crystal  space group  case  method  result  measured
zircon-type ScAsO4  I41/amd  temperature: 300  r2SCAN  LTC in the direction of easiest heat flow at 300 K from the phonon Boltzmann equation at the r2SCAN level 11.91 W/(m·K); lattice contribution to the thermal conductivity at 300 K (directional average, single isotope per element, r2SCAN + BTE) 10.31 W/(m·K); four-phonon (4ph) share of scattering among the phonons responsible for heat transport at 300 K from the Peierls–Boltzmann equation in r2SCAN 6.4 %; Λ at κ_cum/κ_L = 0.5 (r2SCAN phonon BTE, 300 K) 26.3 nm; κ_ph,a (300 K, r2SCAN BTE) 9.50 W/(m·K); κ_L along b at 300 K (r2SCAN, phonon BTE) 9.50 W/(m·K)  -
HfOSe  P2_13  temperature: 300  r2SCAN  LTC in the direction of easiest heat flow at 300 K from the phonon Boltzmann equation at the r2SCAN level 7.95 W/(m·K); lattice contribution to the thermal conductivity at 300 K (directional average, single isotope per element, r2SCAN + BTE) 8.13 W/(m·K); four-phonon (4ph) share of scattering among the phonons responsible for heat transport at 300 K from the Peierls–Boltzmann equation in r2SCAN 3.0 %; Λ at κ_cum/κ_L = 0.5 (r2SCAN phonon BTE, 300 K) 58.3 nm; κ_ph,a (300 K, r2SCAN BTE) 7.95 W/(m·K); κ_L along b at 300 K (r2SCAN, phonon BTE) 7.95 W/(m·K)  -
CuHg2GaS4  I-4  -  r2SCAN  LTC in the direction of easiest heat flow at 300 K from the phonon Boltzmann equation at the r2SCAN level 0.93 W/(m·K)  -
aluminum tantalate  I4_1md  temperature: 300  r2SCAN  LTC in the direction of easiest heat flow at 300 K from the phonon Boltzmann equation at the r2SCAN level 10.93 W/(m·K); lattice contribution to the thermal conductivity at 300 K (directional average, single isotope per element, r2SCAN + BTE) 10.85 W/(m·K); four-phonon (4ph) share of scattering among the phonons responsible for heat transport at 300 K from the Peierls–Boltzmann equation in r2SCAN 5.2 %; Λ at κ_cum/κ_L = 0.5 (r2SCAN phonon BTE, 300 K) 38.1 nm; κ_ph,a (300 K, r2SCAN BTE) 10.93 W/(m·K); κ_L along b at 300 K (r2SCAN, phonon BTE) 10.93 W/(m·K)  AlTaO4 (C2/m): thermal conductivity = 3.9 W/(m K) (polycrystal, 94.5% dense, 298 K, laser flash with DSC heat capacity)
ordered Mg0.75Zn0.25S  P3m1  temperature: 300, grain: 20  r2SCAN  LTC in the direction of easiest heat flow at 300 K from the phonon Boltzmann equation at the r2SCAN level 18.68 W/(m·K); lattice contribution to the thermal conductivity at 300 K (directional average, single isotope per element, r2SCAN + BTE) 16.90 W/(m·K); four-phonon (4ph) share of scattering among the phonons responsible for heat transport at 300 K from the Peierls–Boltzmann equation in r2SCAN 10.1 %; Λ at κ_cum/κ_L = 0.5 (r2SCAN phonon BTE, 300 K) 59.5 nm; κ_ph,a (300 K, r2SCAN BTE) 18.68 W/(m·K); κ_L along b at 300 K (r2SCAN, phonon BTE) 18.68 W/(m·K)  -
CuTa3O8  Ibam  temperature: 300  r2SCAN  LTC in the direction of easiest heat flow at 300 K from the phonon Boltzmann equation at the r2SCAN level 5.77 W/(m·K); lattice contribution to the thermal conductivity at 300 K (directional average, single isotope per element, r2SCAN + BTE) 4.59 W/(m·K); four-phonon (4ph) share of scattering among the phonons responsible for heat transport at 300 K from the Peierls–Boltzmann equation in r2SCAN 8.7 %; Λ at κ_cum/κ_L = 0.5 (r2SCAN phonon BTE, 300 K) 10.5 nm; κ_ph,a (300 K, r2SCAN BTE) 5.77 W/(m·K); κ_L along b at 300 K (r2SCAN, phonon BTE) 4.41 W/(m·K)  -
wurtzite gallium arsenide  P6_3mc  temperature: 300  r2SCAN  LTC in the direction of easiest heat flow at 300 K from the phonon Boltzmann equation at the r2SCAN level 38.58 W/(m·K); lattice contribution to the thermal conductivity at 300 K (directional average, single isotope per element, r2SCAN + BTE) 38.77 W/(m·K); four-phonon (4ph) share of scattering among the phonons responsible for heat transport at 300 K from the Peierls–Boltzmann equation in r2SCAN 10.4 %; Λ at κ_cum/κ_L = 0.5 (r2SCAN phonon BTE, 300 K) 144.9 nm; κ_ph,a (300 K, r2SCAN BTE) 38.58 W/(m·K); κ_L along b at 300 K (r2SCAN, phonon BTE) 38.58 W/(m·K)  GaAs (zincblende, F-43m): thermal conductivity = 0.44 W/(cm K) (300 K)
Zn3SiP2Se2  P-4m2  temperature: 300  r²SCAN+rVV10  LTC in the direction of easiest heat flow at 300 K from the phonon Boltzmann equation at the r2SCAN level 17.62 W/(m·K); lattice contribution to the thermal conductivity at 300 K (directional average, single isotope per element, r2SCAN + BTE) 16.17 W/(m·K); four-phonon (4ph) share of scattering among the phonons responsible for heat transport at 300 K from the Peierls–Boltzmann equation in r2SCAN 9.8 %; Λ at κ_cum/κ_L = 0.5 (r2SCAN phonon BTE, 300 K) 236.7 nm; κ_ph,a (300 K, r2SCAN BTE) 17.62 W/(m·K); κ_L along b at 300 K (r2SCAN, phonon BTE) 17.62 W/(m·K)  -
zinc metaborate  I-4  temperature: 300  r2SCAN  LTC in the direction of easiest heat flow at 300 K from the phonon Boltzmann equation at the r2SCAN level 29.08 W/(m·K); lattice contribution to the thermal conductivity at 300 K (directional average, single isotope per element, r2SCAN + BTE) 29.80 W/(m·K); four-phonon (4ph) share of scattering among the phonons responsible for heat transport at 300 K from the Peierls–Boltzmann equation in r2SCAN 3.8 %; Λ at κ_cum/κ_L = 0.5 (r2SCAN phonon BTE, 300 K) 222.6 nm; κ_ph,a (300 K, r2SCAN BTE) 28.22 W/(m·K); κ_L along b at 300 K (r2SCAN, phonon BTE) 28.22 W/(m·K)  -
chalcopyrite BeGeAs2  -  -  r2SCAN  LTC in the direction of easiest heat flow at 300 K from the phonon Boltzmann equation at the r2SCAN level 46.57 W/(m·K)  -
CuPt-ordered InGaP2  R3m  -  r2SCAN  LTC in the direction of easiest heat flow at 300 K from the phonon Boltzmann equation at the r2SCAN level 45.74 W/(m·K)  -
Sc3GaO6  R-3  -  r2SCAN  LTC in the direction of easiest heat flow at 300 K from the phonon Boltzmann equation at the r2SCAN level 13.08 W/(m·K)  -